{"compound": "RbMo₃Se₃", "space_group": "P6₃/m", "method": "DFT-r2SCAN", "ratio of bulk modulus to shear modulus": 1.76, "speed of sound (longitudinal) [km s⁻¹]": 3.16, "transverse sound velocity [km s⁻¹]": 1.80, "average acoustic velocity [km s⁻¹]": 2.00, "characteristic Debye temperature Θ [K]": 205, "amorphous limit of the lattice thermal conductivity [W/mK]": 0.44}
{"compound": "NbNiRuPt", "space_group": "Pmmm", "method": "DFT-r2SCAN", "density of states at the Fermi level [per eV per atom]": 0.38}
{"compound": "K3Sb4O10(BO3)", "space_group": "P-1", "method": "DFT-r2SCAN", "effective mass of electrons (14° from the normal to the a–c plane) [m₀]": 0.41, "electron effective mass at 22° from the a axis [m₀]": 0.44, "effective electron mass at 17° to the ab-plane normal [m₀]": 0.48}
{"compound": "WIr", "space_group": "P4/mmm", "method": "DFT-r2SCAN", "V/N [Å^3/atom]": 15, "measured": "WIr (Pmma): volume 14.78 Å³/atom (diffraction)"}